First-principles data

When Mg substituting for Zn in Zn2GaAl3O8 in R-3m (1 in 4) is calculated with SevenNet-l3i5 (machine-learned potential), the energy of substitution is -2.5 eV.
We ran GGA-PBEsol on an Ag dopant on a Ni site (Ag_Ni) (next to 4 Ni and 8 Zn) in Zn₄Ni₃Cu in I4/mmm, #139 (biaxial ε∥ = +1.6% on (001), 16.7% Ag) and found that its density of electronic states g(E) within roughly 0.4 eV on either side of the Fermi level is 0.411 states/eV per atom.
We ran GGA-PBEsol on pyrite-type CuS₂ and found that its cell volume per atom is 15 Å3/atom. Measurements on it find a volume of 16.17 Å³/atom (diffraction).
We ran PBE0 on a neutral vacant Si site (Va_Si) in Y₂GeSiO₇ in Cm, #8 (supercell size: 55 atoms) (remark: doubtful) and found that its calculated widest gap in the density of states around EF is 3.810 eV.
When a sheet of HfPt2S6 in P-31m (1 layer) is calculated with PBE+D3(BJ), the ΔHf is -0.7 eV/atom.
We ran LDA on a sheet of PbBr₂ in P6₃mc, #186 (1-layer-thick film) and found that its ionisation energy is 7.1 eV.
We ran r²SCAN on FePd2Pt in Fmmm and found that its density of electronic states g(E) within roughly 0.4 eV on either side of the Fermi level is 0.709 states/eV per atom, its spin polarization near the Fermi level is -33.96 % and its highest spin magnetic moment among all atomic sites is 3.476 μ_B.
When a sheet of Li₄OI₂ in I4/mmm, #139 (2 ML) is calculated with PBE+D3(BJ), the cleaving energy is 0.4 J/m2.
When WSBr in F-43m is calculated with GGA-PBE, the unit-cell parameter a is 10.06 Å, the density is 7.728 g/cm^3, the avg. NN distance rNN is 2.508 Å and the smallest interatomic separation is 2.370 Å.
We ran GGA-PBEsol on the WHfO₄ (010) surface in Cmmm, #65 (t_film = 13.9 Å) and found that its density of electronic states g(E) within roughly 0.2 eV on either side of the Fermi level is 0.660 states/eV per atom.
We ran optB88-vdW on the (101) surface of Zr2Ir in I4/mcm (8.5 Å film) and found that its surface energy per unit area is 2.0 J/m2.
When NbVO₄ in P-42₁m, #113 is calculated with GGA-PBE (remark: without LO-TO splitting), the ω_max(Γ) is 724 cm⁻¹.